{"formula": "HfAu4", "sg": "I4/m", "case": "-0.5% uniaxial strain along [001]", "xc": "r²SCAN+SOC", "volume [Å³/atom]": 17.7}
{"formula": "Al4NAs2Sb", "sg": "I-4", "xc": "HSE06 hybrid DFT", "volume [Å³/atom]": 20.1}
{"formula": "PdZn", "sg": "C2/m", "lab value": "PdZn (P4/mmm): volume 14.06 Å³/atom (diffraction)", "xc": "HSE06 hybrid DFT", "volume [Å³/atom]": 14.4}
{"formula": "CuAl3", "sg": "P4/nmm", "xc": "DFT (PBEsol)", "volume [Å³/atom]": 14.7}